First-principles data

compound & system & theory & calculated minimum direct energy gap [eV] & observed \\
\hline
AlAs & under an applied pressure of 1.5 GPa & PBE0@PBE & 3.614 & AlAs (zinc blende, F-43m) at ambient pressure: smallest direct gap = 2.9 eV (photoresponse of surface barrier contact) \\